DFT results

According to PET-OMat-S (machine-learned potential), CdInAlO4 [Imma] (+1.2% biaxial strain parallel to (001)) has a volume of 12.7 Å³ per atom.
At the DFT (r2SCAN) level, NaMnP [P4/nmm] (remark: doubtful) shows a volume of 16.9 Å³ per atom.
At the DFT-PBE level, Al3PSb2 [I-4m2] shows a volume of 26.8 Å³ per atom.
According to MACE-MPA-0 (machine-learned potential), MnNbP2 [P-3m1] has a volume of 14.2 Å³ per atom.
At the PET-OMat-S (machine-learned potential) level, CuPd2AuSn2 [P-3m1] shows a volume of 17.6 Å³ per atom.
At the vdW-DF level, ZrSn4S10 [P-3m1] (-0.8% biaxial strain parallel to (0001)) shows a volume of 25.3 Å³ per atom.
According to optB88-vdW, BiGaSe2Te [R3m] has a volume of 28.8 Å³ per atom.
At the PET-OMAD-S (machine-learned potential) level, WMoSi4 [P2] shows a volume of 13.3 Å³ per atom.
At the DFT-PBEsol level, Cu [Fm-3m] (-1% biaxial strain in the (001) plane) shows a volume of 11.2 Å³ per atom. In experiments on unstrained Cu (Fm-3m), the volume is 11.58 Å³/atom (diffraction).
At the PET-OMat-S (machine-learned potential) level, HfZrTiN3 [P3m1] (+2.4% uniaxial deformation along [11-20]) shows a volume of 11.3 Å³ per atom.
According to DFT-PBE, ordered Zr0.5Ti0.5O2 [Cmmm] has a volume of 11.9 Å³ per atom.
According to DFT-PBE, Pb3Zr2TiO9 [Amm2] (-3% biaxial strain parallel to (100)) has a volume of 13.8 Å³ per atom.
According to DFT-PBEsol, Ga3N2As [P3m1] (-0.5% biaxial strain parallel to (0001)) has a volume of 14.6 Å³ per atom.
According to PET-OMat-S (machine-learned potential), beta-Sn [I41/amd] (at 2 GPa) has a volume of 27.3 Å³ per atom. Experimentally, Sn (I41/amd) at ambient pressure has a volume of 27.05 Å³/atom (diffraction).
According to DFT (r2SCAN), CdAs2 [I4122] has a volume of 25.5 Å³ per atom.
At the DFT-PBE level, Si5Ge3Sn2 [R3m] (-0.75% biaxial strain in the (0001) plane) shows a volume of 24.0 Å³ per atom.
At the MACE-MPA-0+D3(BJ) (machine-learned potential) level, Rb3NbSe4 [I-42m] shows a volume of 42.8 Å³ per atom.
At the PET-MAD-S 1.6+D3(BJ) (machine-learned potential) level, SiH [P-3m1] (-3% biaxial strain parallel to (0001)) shows a volume of 16.2 Å³ per atom. As measured, unstrained SiH (P-3m1) has a volume of 17.15 Å³/atom (diffraction).
At the PBE+D3(BJ) level, ZnCl2 [R-3m] shows a volume of 21.4 Å³ per atom. Experiment gives ZnCl2 (P21/c) a volume of 25.33 Å³/atom (diffraction).
At the DFT (LDA) level, Sn6SSe2Te3 [C2/m] shows a volume of 27.5 Å³ per atom.
According to PET-MAD-S 1.6+D3(BJ) (machine-learned potential), 8H-SiC (+1.6% uniaxial deformation along [1-100]) has a volume of 10.4 Å³ per atom. When unstrained SiC (8-layer polytype, P63mc) is measured, the volume is 10.34 Å³/atom (diffraction).
At the rSCAN level, WO3 [Pm-3m] (-1% biaxial strain in the (001) plane) shows a volume of 13.5 Å³ per atom. Experimentally, unstrained WO3 (P21/c) has a volume of 13.22 Å³/atom (diffraction).
According to DFT (LDA), SnGe2Se3 [P4/mmm] has a volume of 23.3 Å³ per atom.
According to optB88-vdW, Ge2BiSbTe5 [R3m] has a volume of 33.5 Å³ per atom.
At the GFN1-xTB (tight binding) level, ordered InP0.5As0.5 [P-4m2] (+2% biaxial strain parallel to (110)) shows a volume of 27.6 Å³ per atom.
At the PBE+D3(BJ) level, AlB5N5P [P3m1] (at 4 GPa) shows a volume of 9.1 Å³ per atom.
At the Stillinger-Weber (force field) level, CdZnSSe [Pmm2] (+1.5% biaxial strain parallel to (100)) shows a volume of 24.2 Å³ per atom.
According to DFT (LDA), ordered Sc0.5In0.5N [P4/mmm] has a volume of 11.5 Å³ per atom.
At the DFT-PBE level, Al2NP [P3m1] shows a volume of 15.3 Å³ per atom.
According to MACE-MPA-0 (machine-learned potential), HgZn3S2Se2 [P3m1] has a volume of 23.6 Å³ per atom.
At the PBE+D3(BJ) level, Bi-2212 (Bi2Sr2CaCu2O8) [I4/mmm] shows a volume of 14.4 Å³ per atom.
According to PET-OMAD-S (machine-learned potential), HfSi2C3 [Imm2] has a volume of 12.1 Å³ per atom.